{"formula": "Heusler TiCo2Mn", "sg": "Fm-3m", "xc": "DFT (PBE)", "bulk modulus K [GPa]": 171}
{"formula": "La3Ti2AlO9", "sg": "P4/mmm, #123", "case": "+1% biaxial strain in the (100) plane", "xc": "DFT (PBEsol)", "electronic DOS in a window of about ±0.4 eV centered on the Fermi energy [states/eV per atom]": 0.328, "strain energy per atom [meV per atom]": 2.857, "mean in-plane normal stress in the tension-positive convention [GPa]": 3.822}
{"formula": "SrAl2HfO6", "sg": "P4/mmm", "xc": "MACE-MPA-0 (machine-learned potential)", "Hill shear modulus [GPa]": 107.4, "Young's modulus E in the Hill approximation [GPa]": 269.6, "C11 [GPa]": 298.9, "C12 [GPa]": 146.1, "C13 [GPa]": 104.0, "C33 [GPa]": 350.0}
{"formula": "NbVN2", "sg": "P-6, #174", "case": "-1.5% biaxial strain in the (0001) plane", "xc": "DFT (PBEsol)", "cell length a [Å]": 4.834, "lattice parameter c [Å]": 5.523, "density [g/cm³]": 7.659, "⟨dNN⟩ [Å]": 2.094, "shortest Nb–X distance (X in the first shell) [Å]": 2.138, "longest Nb bond length in the first coordination shell [Å]": 2.179}
{"formula": "NbZrN2", "sg": "P-6m2, #187", "xc": "LAK", "cell volume per atom [Å3/atom]": 11.8}
{"formula": "TiWCo4", "sg": "F-43m, #216", "xc": "MACE-MPA-0 (machine-learned potential)", "Hill shear modulus [GPa]": 80.85, "Young's modulus E in the Hill approximation [GPa]": 214.8, "C11 [GPa]": 299.8, "C12 [GPa]": 162.9, "C44 [GPa]": 90.37}
{"formula": "ScGa3N4", "sg": "Pm-3m", "case": "+1% biaxial strain in the (110) plane", "xc": "GFN1-xTB (tight binding)", "remark": "without LO-TO splitting", "highest optical phonon frequency at Γ [cm⁻¹]": 404}
{"formula": "SnSiO4", "sg": "Cmmm, #65", "xc": "HSEsol", "calculated lowest direct bandgap [eV]": 3.965}
{"formula": "GaAl2P3", "sg": "I-4m2, #119", "case": "+2% biaxial strain in the (100) plane", "xc": "GFN1-xTB (tight binding)", "cell volume per atom [Å3/atom]": 22.4}
{"formula": "ScGaAlN3", "sg": "I4mm", "xc": "DFT (PBE)", "remark": "doubtful", "electron effective mass m* [m_0]": 0.27}
{"formula": "Co3Ni3Sb2", "sg": "P4mm", "case": "+1% uniaxial strain along [100]", "xc": "SevenNet-l3i5 (machine-learned potential)", "cell volume per atom [Å3/atom]": 12.8}
{"formula": "Sn2GeSi", "sg": "P3m1", "case": "+0.75% biaxial strain in the (0001) plane", "xc": "DFT (PBE)", "strain energy per atom [meV per atom]": 1.129, "mean in-plane normal stress in the tension-positive convention [GPa]": 0.874}
{"formula": "wurtzite CdTe", "sg": "P63mc", "measured": "CdTe (F-43m): highest zone-centre phonon = 141 cm⁻¹ (Raman scattering)", "xc": "DFT (LDA)", "remark": "without LO-TO splitting", "highest optical phonon frequency at Γ [cm⁻¹]": 151}
{"formula": "InGa2Al3As6", "sg": "Cm", "case": "on the lattice of InGa2Al3P6", "xc": "PBE0@PBE", "calculated lowest direct bandgap [eV]": 2.689}
{"formula": "NbSiC2", "sg": "P3m1, #156", "xc": "SevenNet-0 (machine-learned potential)", "C44 [GPa]": 52.12, "isotropic Poisson ratio (VRH)": 0.350, "longitudinal acoustic velocity (polycrystalline average) [km s⁻¹]": 7.495, "transverse wave speed cT in a polycrystalline solid [km s⁻¹]": 3.598, "ΘD (elastic) [K]": 522.5}
{"formula": "MgCdZnO3", "sg": "P3m1, #156", "case": "+1% biaxial strain in the (11-20) plane", "xc": "DFT (PBEsol)", "cell volume per atom [Å3/atom]": 10.8}
{"formula": "Co2Cu2Al", "sg": "Imm2, #44", "case": "-1.5% uniaxial strain along [100]", "xc": "PET-OMat-S (machine-learned potential)", "cell volume per atom [Å3/atom]": 11.7}
{"formula": "In3Ga2AlN6", "sg": "Cm, #8", "case": "-1% uniaxial strain along [001]", "xc": "DFT (PBE)", "direction-averaged hole mass mh (harmonic mean) [m_0]": 0.292}
{"formula": "InGa3Al2N6", "sg": "Pm, #6", "xc": "DFT (PBEsol)", "electron effective mass m* [m_0]": 0.18}
{"formula": "rock-salt lanthanum phosphide", "sg": "Fm-3m, #225", "xc": "DFT (r2SCAN)", "longitudinal acoustic velocity (polycrystalline average) [km s⁻¹]": 5.272, "transverse wave speed cT in a polycrystalline solid [km s⁻¹]": 3.082, "ΘD (elastic) [K]": 335.5}
{"formula": "Mn3FeSi4", "sg": "R3, #146", "xc": "SevenNet-l3i5 (machine-learned potential)", "cell volume per atom [Å3/atom]": 11.4}
{"formula": "AgIn", "sg": "P-6m2, #187", "case": "+1.5% biaxial strain in the (0001) plane", "xc": "PET-OMat-S (machine-learned potential)", "cell volume per atom [Å3/atom]": 22.0}
{"formula": "Li4NbZn3O8", "sg": "R-3m", "xc": "SevenNet-l3i5 (machine-learned potential)", "softest optical mode frequency at q = 0 (negative if unstable) [cm⁻¹]": -39.34}
{"formula": "t-selenium", "measured": "a = 4.364, c = 4.959 Å (grey, hexagonal (A8), 293 K), density = 4.8 g/cm³ (hexagonal, 300 K)", "xc": "PBE+D3(BJ)", "cell length a [Å]": 4.042, "lattice parameter c [Å]": 5.132, "density [g/cm³]": 5.419, "⟨dNN⟩ [Å]": 2.445, "shortest Se nearest-neighbor distance [Å]": 2.445}